| Formula | Space group | Theory | Remark | Result | expt. |
|---|---|---|---|---|---|
| β-HfNI | - | DFT-HSE06 | - | calculated Eg^dir 2.97 eV | - |
| CeLiNF2 | Cmcm | DFT-HSE06 | - | calculated Eg^dir 2.65 eV | - |
| SrHI | P4/nmm | DFT-HSE06 | - | calculated Eg^dir 4.45 eV | - |
| ThCe2O6 | Immm | DFT-HSE06 | - | calculated Eg^dir 3.55 eV | - |
| ScSeCl | P3m1 | DFT-HSE06 | - | calculated Eg^dir 3.65 eV | - |
| MgBCH | Pmn2_1 | DFT-r2SCAN | - | calculated Eg^dir 2.48 eV | - |
| PbGeF4 | P4/nmm | DFT-HSE06 | - | calculated Eg^dir 4.95 eV | - |
| LaBiOS2 | P4/nmm | DFT-HSE06 | - | calculated Eg^dir 1.25 eV | band gap = 1.0 eV (tetragonal layered, CeOBiS2 type, powder, diffuse reflectance) |
| TiS2C2N2Cl2 | P-1 | r2SCAN+D4 | - | calculated Eg^dir 1.87 eV | - |
| Cu5LiI6 | P3m1 | DFT-HSE06 | - | calculated Eg^dir 3.10 eV | - |
| MgCaPH | P4/nmm | DFT-r2SCAN | - | calculated Eg^dir 1.92 eV | - |
| MgCaAsI | R-3m | HSE06+D3 | - | calculated Eg^dir 3.24 eV; mass density 3.97 g/cc | - |
| K2NH5 | Cm | DFT-HSE06 | - | calculated Eg^dir 4.57 eV | - |
| P2O3S2 | Pnn2 | DFT-HSE06 | - | calculated Eg^dir 5.72 eV | - |
| ZnMgNF | Pmc2_1 | DFT-r2SCAN | - | calculated Eg^dir 2.21 eV | - |
| Ti2HoNaO6 | Pmn2_1 | DFT-HSE06 | 4f levels left out | calculated Eg^dir 4.16 eV | - |
| La2CaGeCl4 | R-3m | DFT-HSE06 | - | calculated Eg^dir 0.83 eV | - |
| Nb2TeO7 | P2_1/c | DFT-HSE06 | - | calculated Eg^dir 3.10 eV; calculated SOC-corrected band gap 3.00 eV | - |
| IOF3 | P2_12_12_1 | DFT-HSE06 | - | calculated Eg^dir 4.92 eV | - |
| PbGeTe2 | R3m | DFT-HSE06 | - | calculated Eg^dir 1.14 eV | - |
| Ga3MgN3 | P3m1 | DFT-HSE06 | - | calculated Eg^dir 2.74 eV; mass density 5.64 g/cc | - |
| CuNd2KS4 | Cmcm | DFT-HSE06 | 4f levels left out | calculated Eg^dir 1.86 eV | - |
| BiLaSe3 | Pnma | DFT-HSE06 | - | calculated Eg^dir 1.78 eV | - |
| CaAsO2Cl | P21/m | DFT-HSE06 | - | calculated Eg^dir 5.41 eV | - |
| Na2HSI | R3m | HSE06+D3 | - | calculated Eg^dir 4.80 eV; mass density 3.15 g/cc; decomposition energy (negative if stable) -6 meV/atom | - |
| Ag5Hg4P8Cl5 | C2/m | DFT-HSE06 | - | calculated Eg^dir 2.23 eV | - |
| MgZn3Ti2O8 | C2/m | DFT-HSE06 | - | calculated Eg^dir 3.45 eV | - |
| NbTaSe2Cl2 | P3m1 | optB86b-vdW | - | calculated Eg^dir 0.95 eV | - |
| SrBr2 | Pnma | DFT-HSE06 | - | calculated Eg^dir 5.69 eV | - |
| Sn3Hg2F14 | I4/m | DFT-HSE06 | - | calculated Eg^dir 3.27 eV | - |
| AuTlCl4 | C2/m | DFT-HSE06 | - | calculated Eg^dir 2.10 eV | - |
| CsBOF2 | Cmc21 | DFT-HSE06 | - | calculated Eg^dir 7.09 eV | - |